Task: estimate the GGA-PBEsol result for Ga3Al2P2Sb3 [R3m, rhombohedral] (remark: without LO-TO splitting).
Answer: highest zone-center phonon 372 cm⁻¹

Q: What does HSE06+D3(BJ) give for hafnium triselenide (HfSe3) [P21/m, monoclinic]?
A: The calculated smallest direct gap is 1.016 eV.

Q: What does HSE give for Cs2HgGeSe4 [I-42m, tetragonal] (-3.6% uniaxial strain parallel to [110])?
A: The calculated smallest direct gap is 2.522 eV.

Q: What does r²SCAN give for Ge4RuP4 [P1] (+3% biaxial strain in the (001) plane)?
A: The volume is 19 Å³ per atom.

Q: What does HSE give for LiCo2Si [Fm-3m] (on the lattice of LiRh2Si) (remark: doubtful; without LO-TO splitting)?
A: The highest zone-center phonon is 475 cm⁻¹.

When unstrained YNbO4 (monoclinic fergusonite, C2/c) is measured, the band gap is 4.55 eV (powder, UV-vis diffuse reflectance).
Q: What does TM give for yttrium orthoniobate (YNbO4) [Cmc21, orthorhombic] (at the lattice parameters of LaNbO4)?
A: The calculated band gap is 3.1 eV.

Q: What does HSE give for MoAl [Pmma] (remark: doubtful: it includes the strain energy of another functional's geometry)?
A: The formation energy is -0.1 eV per atom.

Task: estimate the TPSS result for PtCu [Cmcm, orthorhombic].
Answer: volume 14 Å³ per atom

Task: estimate the vdW-DF3-opt1 result for Al3PAs2 [I-4m2, tetragonal] (at a pressure of 2 GPa).
Answer: volume 22 Å³ per atom

Q: What does PET-OMat-S (machine-learned potential) give for ScRh2CuB [P4/mmm, tetragonal]?
A: The bulk modulus is 169 GPa.

Q: What does TM give for CuGa2AsS2 [I-4m2, tetragonal] (remark: doubtful: it includes the strain energy of another functional's geometry)?
A: The formation energy is -0.4 eV per atom.

Q: What does PET-OMAD-S (machine-learned potential) give for Ga4AlP4As [I-4m2, tetragonal]?
A: The shear modulus (Hill average) is 43.44 GPa, the Young's modulus (Hill average) is 109.5 GPa, the elastic constant C11 is 143.0 GPa, the elastic constant C12 is 29.12 GPa, the elastic constant C13 is 56.55 GPa and the elastic constant C33 is 115.3 GPa.